Benchmark for CsSn2Cl5 (I4/mcm)

Lattice constant c: calculated: DFT (r2SCAN) 15.17 Å; DFT-PBE 15.56 Å | experiment: 14.882 Å (diffraction)
Lattice constant a: calculated: DFT (r2SCAN) 8.181 Å; DFT-PBE 8.228 Å | experiment: 8.153 Å (diffraction)
Volume: calculated: HSEsol 30.17 Å³/atom; r2SCAN+rVV10 30.03 Å³/atom; DFT-PBE 33.12 Å³/atom; DFT (r2SCAN) 31.68 Å³/atom; PET-OMAD-S (machine-learned potential) 29.39 Å³/atom; DFT-PBEsol 29.6 Å³/atom; PET-OMat-S (machine-learned potential) 33.04 Å³/atom | experiment: 30.91 Å³/atom (diffraction)